Calculated properties

* Li2Ca2SbAs in Pmm2: revTPSS volume per atom 23.5 Å³ per atom
* Cs2NaYCl6 in P4/mmm, P4/mmm order with 67% unlike pairs: PET-OMat-S (machine-learned potential) volume per atom 32.8 Å³ per atom [lab value: Cs2NaYCl6 (Fm-3m): volume 30.97 Å³/atom (diffraction)]
* ordered Sc$_{0.75}$In$_{0.25}$N in P4/mmm, #123: SevenNet-0 (machine-learned potential) volume per atom 11.8 Å³ per atom
* BiVO$_{4}$ in P-4m2, #115: PBE volume per atom 12.4 Å³ per atom [lab value: BiVO4 (Pbcn): volume 13.51 Å³/atom (diffraction)]
* TiWAl in Fmm2, #42, -0.8% [010] uniaxial strain: PW91 volume per atom 16.2 Å³ per atom
* B2 MgY in Pm-3m, started as Pmma: MEAM (force field) volume per atom 26.6 Å³ per atom [lab value: volume 27.65 Å³/atom (diffraction)]
* ScAl3N4 in P3m1: r²SCAN volume per atom 11.4 Å³ per atom
* Y2ScInN4 in I4/mmm, +1% biaxial strain in the (110) plane: PBE volume per atom 13.8 Å³ per atom
* Sn4NF4Cl in Cm: LDA volume per atom 18.7 Å³ per atom
* ordered Mg$_{0.5}$Zn$_{0.5}$O in P-4m2, #115: WC volume per atom 11.8 Å³ per atom
* cubic perovskite KMnF$_{3}$, (001) in-plane biaxial strain of -1%: PET-OMat-S (machine-learned potential) volume per atom 15.3 Å³ per atom [lab value: unstrained KMnF3 (Pm-3m): volume 14.70 Å³/atom (298 K, diffraction)]
* ordered Sn$_{0.5}$Ge$_{0.25}$Si$_{0.25}$O$_{2}$ in Imm2, #44: revTPSS volume per atom 10.6 Å³ per atom